Calculated properties

- rhombohedral cobalt ditelluride (R-3m, no. 166): r2SCAN+rVV10 volume per atom 23.4 Å³ per atom; vs lab value: CoTe2 (Pnnm): volume 21.60 Å³/atom (diffraction)
- trigonal Zn3Ge2Te5 (P3m1, no. 156): r2SCAN+rVV10 volume per atom 27.8 Å³ per atom
- orthorhombic Ge2SeSF4 (Imm2, no. 44): r2SCAN+D4 volume per atom 18.1 Å³ per atom
- orthorhombic Li2CoO3 (Immm, no. 71): r2SCAN+U volume per atom 7.9 Å³ per atom
- hexagonal dihafnium sulfide (P63/mmc, no. 194): DFT-r2SCAN volume per atom 19.4 Å³ per atom
- tetragonal NaLi3SiO4 (P42/m, no. 84): DFT-r2SCAN volume per atom 10.2 Å³ per atom; vs lab value: NaLi3SiO4 (I41/a): volume 10.20 Å³/atom (293 K, diffraction)
- orthorhombic SiCH2Br2 (Ima2, no. 46): r2SCAN+rVV10 volume per atom 18.7 Å³ per atom
- tetragonal K2AcNb3O9 (P4/mmm, no. 123): DFT-r2SCAN volume per atom 13.2 Å³ per atom
- rhombohedral Tl2Mg(CO3)2 (R-3m, no. 166): DFT-r2SCAN volume per atom 14.2 Å³ per atom
- SbF3 (Ama2): DFT-r2SCAN volume per atom 16.4 Å³ per atom; vs lab value: volume 16.76 Å³/atom (diffraction)
- Ba5Zr5Ge2S19 (C2/m): r2SCAN+rVV10 volume per atom 24.4 Å³ per atom
- Rb2PdI6 (I4/mmm): r2SCAN+rVV10 volume per atom 38.6 Å³ per atom; vs lab value: Rb2PdI6 (Fm-3m): volume 38.87 Å³/atom (diffraction)
- trigonal Li7Ge2 (P-3m1, no. 164): DFT-r2SCAN volume per atom 15.1 Å³ per atom
- rhombohedral HgIF (R3m, no. 160): r2SCAN+rVV10 volume per atom 25.8 Å³ per atom
- tetragonal Li2Ti3Ag4Cd (P4/mmm, no. 123): DFT-r2SCAN volume per atom 16.8 Å³ per atom
- tetragonal Lu2Ni (I4/mcm, no. 140): DFT-r2SCAN volume per atom 21.8 Å³ per atom